First-principles data

hexagonal cadmium(II) selenide, uniaxially strained by +2% along [0001] | GW (G0W0 from PBE) | theoretical band-gap energy 1.22 eV [measured: unstrained CdSe (P63mc): band gap = 1.74 eV (300 K)]
I-aurous bromide [I4_1/amd] | B3LYP | theoretical band-gap energy 3.04 eV
orthorhombic ZrTa2Si2Ge [Cmmm], 15 GPa | rev-vdW-DF2 | theoretical band-gap energy 0.00 eV
monoclinic TiNbGeSi3 [C2], uniaxially strained by -1% along [100] | r²SCAN | theoretical band-gap energy 0.00 eV
Heusler MnNi2Al, uniaxially strained by -1.5% along [001] | GGA-PBEsol | theoretical band-gap energy 0.00 eV
orthorhombic VMoSi4 [F222] | rev-vdW-DF2 | theoretical band-gap energy 0.00 eV
cubic germanium(II) selenide [Fm-3m], in the SnSe lattice | r²SCAN | theoretical band-gap energy 0.57 eV [measured: unstrained GeSe (orthorhombic, Pnma): band gap = 1.14 eV (single crystal)]
Fe2O3 [R-3c], -2% uniaxial strain along [0001] | GGA-PBE | theoretical band-gap energy 0.00 eV [measured: unstrained Fe2O3 (α, corundum type, R-3c): band gap = 2.1 eV]
orthorhombic GeSiO4 [Cmmm], -0.8% equibiaxial strain in (001) | HSE06@PBE | theoretical band-gap energy 4.74 eV
klockmannite CuSe [P63/mmc], +0.8% uniaxial strain along [0001] | GGA-PBEsol | theoretical band-gap energy 0.00 eV
Ge3SiO8 [R-3], -3% biaxial strain in the (10-10) plane, other dimensions held | HSE06@PBE | theoretical band-gap energy 4.38 eV
trigonal In3Ga4AlSe8 [P3m1] | HSE06@PBE | theoretical band-gap energy 1.30 eV
rhombohedral Tl8C4Te2SeS [R3m] | PBE+D4 | theoretical band-gap energy 0.00 eV
cubic spinel zinc gallium oxide | HSE06@PBE | theoretical band-gap energy 3.96 eV
monoclinic HfGe2SiO8 [C2] | rSCAN | theoretical band-gap energy 4.84 eV
orthorhombic CdSbSnBr [Pmmn], uniaxially strained by +0.75% along [010] | GGA-PBEsol | theoretical band-gap energy 0.00 eV
NaAgGa2S4 [C2/m], at 1 GPa | GGA-PBEsol | theoretical band-gap energy 0.89 eV
cubic NbMnCoAl [F-43m], -1% equibiaxial strain in (001) | PBEsol0 (remark: doubtful: the step to a band edge, which was taken from another method's bands, may not hold here) | theoretical band-gap energy 1.83 eV
cubic MgCdTi4O8 [F-43m], in the MgNiTi4O8 lattice | GGA-PBE | theoretical band-gap energy 0.00 eV
tiemannite (mercury(II) selenide), +4.5% equibiaxial strain in (001) | AM05 | theoretical band-gap energy 0.00 eV [measured: unstrained HgSe (F-43m): band gap = 0.0 eV (zero-gap material)]
pyrochlore lutetium dititanate [Fd-3m], 4 GPa | vdW-DF2 | theoretical band-gap energy 2.66 eV
rhombohedral MgZnSi2O6 [R3] | GW (G0W0 from PBEsol) | theoretical band-gap energy 7.48 eV
monoclinic YGaSc2Al2N6 [C2], 4 GPa | GGA-PBEsol | theoretical band-gap energy 1.13 eV
monoclinic SrSn3O4 [Cm], in the CdSn3O4 lattice | HSE06@PBE | theoretical band-gap energy 1.32 eV
rhombohedral V2MnCoAs2 [R3m], -4.5% equibiaxial strain in (11-20) | HSEsol | theoretical band-gap energy 0.91 eV
CdAs [P63mc] | GGA-PBE | theoretical band-gap energy 0.00 eV
Ga5AlN6 [P3m1] | GGA-PBEsol | theoretical band-gap energy 1.93 eV
rhombohedral magnesium germanium nitride [R3m], 15 GPa | GGA-PBE | theoretical band-gap energy 0.56 eV [measured: MgGeN2 (Pna21): band gap = 4.28 eV (film, optical transmittance)]
tetragonal CdSc2S4 [I-4] | LDA | theoretical band-gap energy 2.17 eV [measured: CdSc2S4 (spinel, Fd-3m): band gap = 2.3 eV]
orthorhombic SnGeO2 [Cmc2_1], 1.5 GPa | rev-vdW-DF2 | theoretical band-gap energy 1.40 eV
rhombohedral MgZn5O6 [R3], 6 GPa | HSE06@PBE | theoretical band-gap energy 3.00 eV
orthorhombic MgPbZr2S6 [Pmm2] | HSE06@PBE | theoretical band-gap energy 2.54 eV